First-principles data

As measured, undoped Si3N4 (Fd-3m) has a band gap of 4.85 eV (powder, soft X-ray emission and absorption).
Task: estimate the PBEsol result for a substitutional iron impurity at the silicon site (6-fold site) in gamma-Si3N4 (Fe doping level: 16.7%).
Answer: calculated widest DOS gap near the Fermi level E_F 0.222 eV and calculated energy gap between occupied and unoccupied states 0.222 eV

Q: What does LAK give for Cd3Mg3S5Se [P3m1, no. 156]?
A: The calculated widest DOS gap near the Fermi level E_F is 2.420 eV and the calculated energy gap between occupied and unoccupied states is 2.420 eV.

Q: What does PBEsol+D3 give for MgCdSSe [R3m]?
A: The calculated widest DOS gap near the Fermi level E_F is 1.779 eV and the calculated energy gap between occupied and unoccupied states is 1.779 eV.

Q: What does HSE06@PBE give for a neutral tellurium-site vacancy (site 3 of 4) in ordered W0.25Mo0.75Te2 [Imm2, no. 44] (24-site supercell)?
A: The calculated widest DOS gap near the Fermi level E_F is 0.574 eV and the calculated energy gap between occupied and unoccupied states is 0.574 eV.